{"formula": "MnNb2Ta2", "sg": "Fmmm", "xc": "r²SCAN", "calculated band gap [eV]": 0.00}
{"formula": "AlInSc2N4", "sg": "Cmmm", "case": "biaxially strained by -3% in the (100) plane", "xc": "r²SCAN0", "calculated band gap [eV]": 2.85}
{"formula": "BiMgBaF", "sg": "P4/nmm", "xc": "MS2", "calculated band gap [eV]": 1.00, "experiment": "band gap 0.9 eV (LaOAgS-type (1111) tetragonal, powder, diffuse reflectance)"}
{"formula": "Pb4GeS4Se", "sg": "R3m", "case": "same cell size and shape as Pb4SnS4Se", "xc": "DD-RSH-CAM+SOC", "calculated band gap [eV]": 0.60}